DFT results

AuCu₈Se₆ (R-3); r2SCAN meta-GGA; volume 18.2 Å³ per atom
CaNb2O6 (C2/m); r2SCAN meta-GGA; volume 13.8 Å³ per atom [observed: CaNb2O6 (Pbcn): volume 12.41 Å³/atom (diffraction)]